First-principles data

## cubic antiperovskite Na₃OCl, biaxial ε∥ = +1%, (111) plane
DFT (PBEsol) results
unit-cell edge length a: 4.502 Å
mass per unit volume: 2.192 g/cm^3
avg. NN distance rNN: 2.434 Å
shortest O–neighbor distance in the first coordination shell: 2.251 Å
longest O–X distance (X = first-shell neighbor): 2.251 Å
relative change in the (111) interplanar spacing: -0.682 %
expt.: unstrained Na3OCl (Pm-3m): a = 4.492 Å (295 K, powder X-ray diffraction)

## AuCu5Sn6 (space group P-3m1), at 8 GPa
DFT (r2SCAN) results
unit-cell edge length a: 4.075 Å
cell length c: 14.96 Å
mass per unit volume: 9.466 g/cm^3
avg. NN distance rNN: 2.551 Å
shortest Sn–neighbor distance in the first coordination shell: 2.631 Å
longest Sn–X distance (X = first-shell neighbor): 2.763 Å

## rhombohedral PtNiTe₂ (space group R3m), biaxial ε∥ = +2.25%, (0001) plane
PBE+D3(BJ) results
unit-cell edge length a: 3.968 Å
cell length c: 18.45 Å
mass per unit volume: 10.08 g/cm^3
avg. NN distance rNN: 2.564 Å
shortest Pt–neighbor distance in the first coordination shell: 2.611 Å
longest Pt–X distance (X = first-shell neighbor): 2.633 Å

## hexagonal sodium antimonide, pressure: 6 GPa
DFT (r2SCAN) results
unit-cell edge length a: 5.013 Å
cell length c: 8.831 Å
mass per unit volume: 3.296 g/cm^3
avg. NN distance rNN: 2.896 Å
shortest Na–neighbor distance in the first coordination shell: 2.894 Å
longest Na–X distance (X = first-shell neighbor): 3.268 Å
expt.: Na3Sb (Na3As type, P63/mmc) at ambient pressure: a = 5.355, c = 9.496 Å; Na3Sb (hexagonal, P63/mmc) at ambient pressure: density 2.67 g/cm³ (calculated from crystal structure)